Simulation summary

| Compound | Space group | Case | lab value | Theory | Remark | Calculated band gap E_g [eV] |
|---|---|---|---|---|---|---|
| Cu₂InGaO₄ | #164 | - | - | HSE06 hybrid DFT | - | 1.88 |
| Cu₃VO₄ | #8 | non-spin-polarized | Cu3VO4 (I-42m): optical gap 1.17 eV (roughly, at an unstated temperature, by diffuse reflectance, on a powder) | r2SCAN+U | - | 1.39 |
| PrGaO₃ | #62 | - | - | r2SCANh | 4f levels left out | 5.51 |
| CdZnTe₂ | #160 | - | - | G0W0 with spin-orbit coupling | - | 1.64 |